Calculations on Hf2Mo (Cmcm) with HSE06 hybrid DFT yield a mean density of states in a window of roughly ±0.2 eV centred on EF of 0.763 states/eV per atom.
Calculations on KSmSe2 (R-3m) (at 1.5 GPa) with HSE06 hybrid DFT yield a mean density of states in a window of roughly ±0.2 eV centred on EF of 0.730 states/eV per atom, a spin polarisation in the vicinity of the Fermi level of 99.15 % and a maximum local spin moment of 5.379 μ_B.
With r2SCAN meta-GGA, we obtain for the Nb-Ru-Mo compound NbRuMo (P3m1, trigonal) a mean density of states in a window of roughly ±0.2 eV centred on EF of 1.188 states/eV per atom, a mean magnitude of the group velocity on the Fermi surface of 3.877 10⁵ m/s, a direction-averaged Drude plasma frequency of 6.633 eV, an unscreened plasma energy in the basal plane of 6.384 eV, an unscreened plasma frequency along c of 7.105 eV and an orientationally averaged ρλ figure of merit of 5.866 10⁻¹⁶ Ω m².
Calculations on ScRhPt2 (P4/mmm) with HISS yield a mean density of states in a window of roughly ±0.2 eV centred on EF of 0.533 states/eV per atom, a mean magnitude of the group velocity on the Fermi surface of 6.140 10⁵ m/s, a GH of 121.3 GPa, an E_Hill of 309.1 GPa, a single-crystal elastic constant C11 of 347.1 GPa and a single-crystal elastic constant C12 of 172.4 GPa.
Calculations on ScAuPtZn (F-43m) with r2SCAN meta-GGA yield a mean density of states in a window of roughly ±0.2 eV centred on EF of 0.416 states/eV per atom, a mean magnitude of the group velocity on the Fermi surface of 8.406 10⁵ m/s, a direction-averaged Drude plasma frequency of 6.963 eV and an orientationally averaged ρλ figure of merit of 8.774 10⁻¹⁶ Ω m².
Calculations on C40 VSi2 (P6222) (+0.75% shear strain between [11-20] and [1-100]) with SOGGA yield a mean density of states in a window of roughly ±0.2 eV centred on EF of 0.588 states/eV per atom, a strain energy per atom of 0.381 meV/atom and a shear stress σs of 1.317 GPa.
With SCAN, we obtain for W2SiGe3 (Amm2, orthorhombic) a mean density of states in a window of roughly ±0.2 eV centred on EF of 0.138 states/eV per atom.
Calculations on VRuCoSi3 (vanadium ruthenium cobalt silicide) (R3m, rhombohedral) with WC yield a mean density of states in a window of roughly ±0.2 eV centred on EF of 0.672 states/eV per atom.
Calculations on the Zr-Ru-Cu compound Zr4RuCu (Cmmm, orthorhombic) with HSE06 hybrid DFT yield a mean density of states in a window of roughly ±0.2 eV centred on EF of 0.505 states/eV per atom.
Calculations on the Ag-In compound AgIn2 (P4/mmm, tetragonal) with r²SCAN-L yield a mean density of states in a window of roughly ±0.2 eV centred on EF of 0.364 states/eV per atom.
With DFT (PBEsol), we obtain for the Ti-Ta-V-Rh compound TiTaVRh (F-43m, cubic) a mean density of states in a window of roughly ±0.2 eV centred on EF of 0.981 states/eV per atom, a mean magnitude of the group velocity on the Fermi surface of 2.740 10⁵ m/s, a GH of 70.62 GPa, an E_Hill of 190.5 GPa, a single-crystal elastic constant C11 of 339.3 GPa and a single-crystal elastic constant C12 of 145.1 GPa.
Calculations on the La-Pt-Cu compound La2PtCu (Amm2, orthorhombic) (ε_biax = -3.6% in the (100) plane) with DFT-LDA yield a mean density of states in a window of roughly ±0.2 eV centred on EF of 0.903 states/eV per atom and a mean magnitude of the group velocity on the Fermi surface of 3.914 10⁵ m/s.
Calculations on the Ti-Nb compound TiNb (I4/mmm, tetragonal) with DFT (PBEsol) yield a mean density of states in a window of roughly ±0.2 eV centred on EF of 1.778 states/eV per atom.
In the lab, SrRuO3 (Pnma) shows an ordered moment of 1.4 μB (for Ru, at a low temperature, by neutron diffraction, on a powder). With HSE06 hybrid DFT, we obtain for tetragonal perovskite SRO (I4/mcm, tetragonal) (ε_biax = +1% in the (110) plane) a mean density of states in a window of roughly ±0.2 eV centred on EF of 0.133 states/eV per atom, a spin polarisation in the vicinity of the Fermi level of -99.98 %, a maximum local spin moment of 1.264 μ_B, a strain energy per atom of 0.405 meV/atom and a ⟨σ∥⟩ (tension positive) of 3.739 GPa.
Calculations on Mo2NbSe2Te4 (P3m1, trigonal) (at 3 GPa) with OFR2 yield a mean density of states in a window of roughly ±0.2 eV centred on EF of 0.451 states/eV per atom.
With r²SCAN+SOC, we obtain for the Pd-Ag-Au compound Pd2AgAu (P2/m, monoclinic) a mean density of states in a window of roughly ±0.2 eV centred on EF of 0.537 states/eV per atom.